When C6H6 (Pbca) is measured, a = 6.914, b = 7.476, c = 9.563 Å (150 K, diffraction, on the paper's own axes). Within r²SCAN+D3(BJ), C6H6 (Pbca) is found to have a cell length a of 6.605 Å, a unit cell dimension b of 7.310 Å, a c-axis length of 9.207 Å, a D_calc of 1.167 g/cm^3, a mean NN distance of 1.083 Å and a shortest H nearest-neighbour distance of 1.082 Å. Hf₂TaPtSi₄ (Pmm2) was studied in DFT-LDA, where its DOS within ~0.2 eV of E_F equals 0.552 states/eV per atom. Within MACE-MPA-0 (machine-learned potential), double perovskite MgLa₂GeO₆ (-3% (0001) biaxial strain) is found to have an atomic volume of 11.6 A^3/atom. C₁₄H₁₂Cl₆Si₂ (P-1) (external pressure of 1.5 GPa) was studied in GLLB-SC, where its theoretical band gap E_g equals 6.12 eV. Within DFT-LDA, Sc2Ni3 (Cmce) is found to have an atomic volume of 14.1 A^3/atom. Ir₃Te₂ (R32) was studied in PET-OMat-S (machine-learned potential), where its formation energy from the elements equals 0.18 eV atom⁻¹. Within DFT (PBEsol), GdPd₂Ga₃ (P6/mmm) is found to have a net magnetic moment μ of 1.17 μ_B/atom. C₁₆H₂₄I₄CuN₂ (C2) was studied in rVV10, where its lowest q = 0 optical phonon frequency ν_opt (minus sign if imaginary) equals 24.30 cm^-1. Within PET-MAD-S 1.6 (machine-learned potential), CaCu₄Sb₂ (P4₂/mnm) is found to have an isotropic shear modulus μ (Hill approximation) of 22.27 GPa, a modulus of elasticity (Hill average) of 61.07 GPa, an elastic constant C11 of 88.23 GPa, an elastic constant C12 of 68.32 GPa, an elastic constant C13 of 68.92 GPa and an elastic constant C33 of 137.7 GPa. Within PET-OMat-S (machine-learned potential), Mg₄Pt₃In (P4/mmm) is found to have an atomic volume of 17.3 A^3/atom. Within HSE06 hybrid DFT, Li2SnI4 (P-1) (C2/m order) is found to have a theoretical band gap E_g of 2.51 eV. Hf₄ZrRh (P4/mmm) was studied in PET-OMAD-S (machine-learned potential), where its atomic volume equals 20.1 A^3/atom.